OFR2 run on B2 AlIr finished: lattice parameter a = 2.989 angstrom [expt.: a = 2.983 Å (powder)]
MS2 run on NaAsS2 (space group P21/c) finished: lattice parameter a = 5.852 angstrom, unit-cell parameter b = 11.518 angstrom, unit cell dimension c = 5.560 angstrom, crystallographic angle β = 90.55 degrees